First-principles data

Compound, Space group, Case, Functional, Remark, Result, experimental value
barium manganese oxide (Ba2MnO3), C2/c, -, r²SCAN+U, -, shear modulus 36 GPa; Young's modulus 93 GPa, -
holmium tritelluride (HoTe3), Cmcm, -, r²SCAN+D4, 4f levels left out, calculated band gap 0.0 eV, -
SnZn2GeAs4, I-4, -, HSE06, -, net magnetic moment 0.0 μB/atom, -
titanium zinc oxide (Ti3Zn2O), P4_132, -, r²SCAN+rVV10, -, bulk modulus 155 GPa, -
scandium nickel silicide (ScNi2Si2), I4/mmm, -, r²SCAN, -, bulk modulus 155 GPa, -
spinel ZFO, -, -, r²SCAN, -, largest atomic moment 3.90 μB; magnetisation 0.00 T; lead of parallel spins over the best other order -34 meV per magnetic atom, "ordered moment = 4 μB (spinel, for Fe, extrapolated to 0 K); ZnFe2O4 (spinel, Fd-3m): saturation magnetisation = 0.276 T (film, nanostructure, sputtered, annealed 300 C in air, nanocrystalline, cation-disordered, field in plane)"
Na-Co-Ga compound NaCo2Ga3, Cmcm, -, r²SCAN, -, density 5.86 g/cm³; energy above competing phases 33 meV/atom; cohesive energy 3.33 eV/atom; states at Fermi level 0.07 per eV per atom, -
lutetium platinum boride (LuPt2B), P6_222, (11-20) face, r²SCAN, -, surface energy 1.8 J/m2, -
magnesium phosphide (MgP2), P4_32_12, -, r²SCAN, -, bulk modulus 58 GPa, -
Fe-In compound FeIn3, P4_2/mnm, "(212) face, non-spin-polarized", LDA, may be polar, surface energy 1.2 J/m2, -
In2SbSe, P4/mmm, -, PBEsol, -, net magnetic moment 0.0 μB/atom, -
hafnium indium antimonide (HfIn31Sb32), P-43m, -, r²SCAN+rVV10, -, calculated band gap 0.0 eV, -
lanthanum heptatantalate (LaTa7O19), P-6c2, -, r²SCAN, -, density 8.40 g/cm³; energy above competing phases -14 meV/atom; cohesive energy 7.42 eV/atom, -
CuScO2, R-3m, -, r²SCAN, -, volume 11 Å³/atom, "CuScO2 (P63/mmc): volume = 12.79 Å³/atom (300 K, diffraction)"
W4Cu2TmLaO16, P1, -, HSE06, -, volume 13 Å³/atom, -
In-Ga-Bi compound In3GaBi4, I-42m, -, r²SCAN+rVV10, -, shear modulus 18 GPa; Young's modulus 46 GPa, -
Na2GeTeO6, R3, -, r²SCAN, -, hole self-trapping energy 1.016 eV; depth of the self-trapped hole's level 2.75 eV, -
Na2ICl, R-3m, -, r²SCAN+rVV10, -, density 3.20 g/cm³; energy above competing phases 36 meV/atom; cohesive energy 3.03 eV/atom, -
Sr-La-Au compound Sr2LaAu3, Cmmm, -, r²SCAN, -, formation energy -0.8 eV/atom, -
Ti-V-Pt compound Ti2VPt5, Ibam, -, r²SCAN, -, volume 15 Å³/atom, -
half-Heusler TiCoSb, F-43m, slab: large, r²SCAN, −1.34 eV on another face, adsorption energy of O by r2SCAN -1.81 eV, -
Au-Ga compound Au2Ga, Cmc2_1, -, PBEsol, -, volume 17 Å³/atom, volume = 16.81 Å³/atom (diffraction)
ytterbium zinc arsenide (YbZn2As2), P-3m1, -, HSE06, -, calculated least direct gap 0.83 eV; calculated band gap with spin-orbit coupling 0.50 eV, -
RhGa3Hg8Cu4S16, C2, -, HSEsol, -, formation energy -0.4 eV/atom, -
hexagonal WC, P-6m2, dilute P solute, r²SCAN, -, heat of solution of P on C's site 0.64 eV; heat of solution of P on C's site at saturation 1.49 eV; change of volume by one atom of P on C's site 8.3 Å³, -
promethium chloride (PmCl3), P6_3/mmc, -, HSE06, 4f levels left out, calculated least direct gap 4.41 eV; calculated band gap with spin-orbit coupling 4.40 eV, -
Sb2TeS2, Pnma, -, r²SCAN+rVV10, -, calculated band gap 0.7 eV, -
HfSiS, P4/nmm, -, r²SCAN+rVV10, -, bulk modulus 145 GPa, -
Tc-Fe-Ga compound Tc4Fe3Ga2, P-1, -, r²SCAN, -, shear modulus 83 GPa; Young's modulus 220 GPa, -
CsEr6CI12, R-3, -, r²SCAN, -, bulk modulus 17 GPa, -
Ho-Tl compound Ho5Tl4, P6_3/mcm, (10-10) face, PBEsol, -, surface energy 1.1 J/m2, -
RuTe8S7O32, P1, -, r²SCAN, -, density 4.13 g/cm³; energy above competing phases 179 meV/atom; cohesive energy 3.84 eV/atom, -